DFT results

| formula | symmetry | system | method | remark | top zone-centre optical mode [cm⁻¹] | observed |
|---|---|---|---|---|---|---|
| Al4 Hf1 Sc1 | F-43m | - | DFT (PBEsol) | without LO-TO splitting | 493 | - |
| Ag1 Ga1 Hg2 S1 Se3 | Cm | - | DFT (PBEsol) | without LO-TO splitting | 310 | - |
| ordered Ta0.5Nb0.5Sb | Pmm2 | - | PET-MAD-S 1.6 (machine-learned potential) | without LO-TO splitting | 240 | - |
| Cu3 S4 Sb1 | P-43m | +1.2% [111] uniaxial strain | r2SCAN meta-GGA | without LO-TO splitting | 302 | Cu3 S4 Sb1 (I-42m): highest zone-centre phonon = 340 cm⁻¹ (nanostructure, micro-Raman) |
| Ba2 O6 Ta1 Tl1 | Fm-3m | +1.6% [001] uniaxial strain, lateral dimensions fixed | PET-OMat-S (machine-learned potential) | without LO-TO splitting | 751 | - |
| Mo7 Nb1 | Im-3m | - | DFT (PBEsol) | without LO-TO splitting | 281 | - |
| Ga1 In3 S3 Te1 | Pm | - | DFT (PBEsol) | without LO-TO splitting | 324 | - |
| Co1 Ga1 La2 | R3m | - | r2SCAN meta-GGA | without LO-TO splitting | 202 | - |
| PdAuCuIn | Pmmm | - | DFT (PBEsol) | without LO-TO splitting | 193 | - |
| silver thiophosphate | P-43m | (111) in-plane biaxial strain of +1.5%, no out-of-plane cell relaxation | PET-MAD-S 1.6 (machine-learned potential) | without LO-TO splitting | 461 | - |
| Ge2 La2 Se1 | R-3m | same cell size and shape as La2Ge2Te | HSE06 hybrid DFT | without LO-TO splitting | 160 | - |
| Ca1 La2 Zn1 | P4/mmm | - | HSE06 hybrid DFT | without LO-TO splitting | 142 | - |